DFT results

Within PBEsol, Ca2PtZn (Amm2) is found to have a Poisson's ratio from the Hill-averaged bulk and shear moduli of 0.299, a polycrystalline longitudinal sound velocity of 3.633 km/s, a speed of sound (shear waves, polycrystal) of 1.944 km/s and a θ$_D$^el of 225.2 K.

Cu$_2$TiP$_2$ (P$\bar{3}$m1) was studied in PET-OMAD-S (machine-learned potential), where its average volume per atom equals 13.9 A^3/atom.

BaLaCuSe3 (Cmcm) (on the lattice of BaYCuSe3) was studied in PET-MAD-S 1.6 (machine-learned potential) (remark: without LO-TO splitting), where its highest Γ-point phonon frequency equals 221 cm^-1.

Ta$_2$NbRu (Fm$\bar{3}$m) was studied in r2SCAN, where its EPC constant λ equals 0.297 and its electron mean free path λ (300 K) equals 10.38 nm.

Within r2SCAN, Li$_2$ScAlO$_4$ (I$\bar{4}$2m) (remark: doubtful: two programs disagree under PBEsol) is found to have an effective mass of electrons of 0.94 m₀.

Within vdW-DF2, fcc iridium (Fm$\bar{3}$m) ((111)-plane biaxial strain: +0.8%) is found to have a density of states within about 0.2 eV of the Fermi energy of 1.184 states/eV per atom, a ⟨v$_F$⟩ of 6.482 10⁵ m/s, a ħω_p (directional average) of 9.495 eV, a Drude ħω_p (ab-plane component) of 9.510 eV, a Drude ħω_p (c-axis component) of 9.465 eV and a direction-averaged resistivity scaling figure of merit (ρ$_{0λ}$) of 3.946 10⁻¹⁶ Ω m². In the lab, Ir (Fm-3m) shows a product of resistivity and mean free path of 3.8 10⁻¹⁶ Ω m² (film, 295 K, by Fuchs' model, Fuchs-Sondheimer fit of resistivity against thickness).

Within r2SCAN, Cu3Au-type Pt$_3$Cd is found to have an average volume per atom of 16.1 A^3/atom.

Within PET-OMat-S+D3(BJ) (machine-learned potential), MgZnSSe (R3m) ((10$\bar{1}$0)-plane biaxial strain: -1.6%) is found to have a total energy per atom referenced to zero strain of 3.400 meV atom⁻¹ and an average in-plane stress (tensile positive) of -1.511 GPa.

BeCdSn$_2$SbAs$_3$ (Cm) ((001)-plane biaxial strain: -2.4%) was studied in PBEsol+D3(BJ), where its calculated band gap E$_g$ equals 0.00 eV.

LiH$_3$SO (C2/m) was studied in r2SCAN (remark: doubtful: it includes the strain energy of another functional's geometry), where its formation energy referenced to the C2/m phases of LiH$_3$O$_2$ and LiH$_3$S$_2$ equals 79.63 meV atom⁻¹.

Within PBEsol, WZn$_2$Ag (P4/mmm) is found to have an average volume per atom of 14.7 A^3/atom.

AgCr4NiS8 (F-43m) was studied in r2SCAN (remark: doubtful), where its net spin moment equals 0.65 μ_B/atom.

Within WC, Zr$_2$Ti$_2$GeSi (P4mm) is found to have a density of states within about 0.2 eV of the Fermi energy of 0.890 states/eV per atom.

magnesium metastannate (P2$_1$/m) (-2.4% strain applied along the [010] axis) was studied in DSH, where its calculated minimum direct band gap equals 6.120 eV.

Within r2SCAN, HgMn$_3$SeTe$_3$ (P3m1) (remark: not the ground state) is found to have a maximum atom-resolved spin moment of 4.626 Bohr magnetons.

In$_7$Sn$_2$ (P$\bar{3}$1m) ((11$\bar{2}$0)-plane biaxial strain: +0.8%) was studied in HSE06 (remark: doubtful), where its density of states within about 0.2 eV of the Fermi energy equals 0.410 states/eV per atom.

Within r2SCAN, Pt3Ni2Au (P4/mmm) (at 7.5 GPa) (remark: doubtful; without LO-TO splitting) is found to have a highest Γ-point phonon frequency of 259 cm^-1.

GeSiC (P3m1) (at 3 GPa) was studied in PET-OMat-S (machine-learned potential), where its average volume per atom equals 13.9 A^3/atom.

CdMgSSe (R3m) ((0001)-plane biaxial strain: +1.5%) was studied in r2SCAN, where its static dielectric constant ε$_0$ equals 8.1.

Rb$_2$TiBr$_2$Cl$_4$ (I4/mmm) was studied in r2SCAN, where its static dielectric constant ε$_0$ equals 7.6.

Within PET-MAD-S 1.6 (machine-learned potential), LaPdZnGe$_2$ (I$\bar{4}$m2) is found to have an elastic stiffness c44 of 36.46 GPa, a Poisson's ratio from the Hill-averaged bulk and shear moduli of 0.307, a polycrystalline longitudinal sound velocity of 4.170 km/s, a speed of sound (shear waves, polycrystal) of 2.201 km/s and a θ$_D$^el of 273.8 K.

Ag2CaPbBr6 (R3) (on the lattice of Na2CaPbBr6) was studied in LDA, where its calculated minimum direct band gap equals 2.344 eV.

In$_2$Se$_5$S (P1) (+2% strain applied along the [001] axis) was studied in HSE06+D3(BJ), where its calculated minimum direct band gap equals 1.464 eV, its total energy per atom referenced to zero strain equals 1.041 meV atom⁻¹ and its uniaxial stress (+ tensile, − compressive) equals 0.616 GPa.

Cd$_3$HgTe$_4$ (R3m) was studied in r2SCAN (remark: without LO-TO splitting), where its highest Γ-point phonon frequency equals 154 cm^-1.

Within PBEsol+U, MgZn$_2$Sc$_2$O$_6$ (R3m) is found to have an effective mass of electrons of 0.78 m₀.

V$_4$GaGe (P4/mmm) ((001)-plane biaxial strain: +1%) was studied in HSE06, where its calculated band gap E$_g$ equals 0.00 eV.

Within PET-OMAD-S+D3(BJ) (machine-learned potential), NiAs-type magnesium selenide is found to have an average volume per atom of 19.5 A^3/atom.

LaPdGa$_2$Si (I4mm) was studied in PET-MAD-S 1.6 (machine-learned potential), where its elastic stiffness c44 equals 51.67 GPa, its Poisson's ratio from the Hill-averaged bulk and shear moduli equals 0.282, its polycrystalline longitudinal sound velocity equals 4.452 km/s, its speed of sound (shear waves, polycrystal) equals 2.451 km/s and its θ$_D$^el equals 303.3 K.

BaSrCa2As2O (I4mm) was studied in HSE06, where its average volume per atom equals 25.8 A^3/atom.

Ga$_2$SSe$_2$ (Imm2) was studied in PBEsol+D3, where its average volume per atom equals 22.8 A^3/atom.

Within MACE-MPA-0 (machine-learned potential), AgCu$_2$ (P6$_3$/mmc) is found to have an elastic stiffness c44 of 32.32 GPa, a Poisson's ratio from the Hill-averaged bulk and shear moduli of 0.348, a polycrystalline longitudinal sound velocity of 4.186 km/s, a speed of sound (shear waves, polycrystal) of 2.021 km/s and a θ$_D$^el of 278.9 K.

Ga$_6$NP$_2$As$_3$ (P3m1) was studied in r2SCAN, where its frequency of the lowest Γ-point optical mode (negative values denote imaginary frequencies) equals 43.78 cm^-1.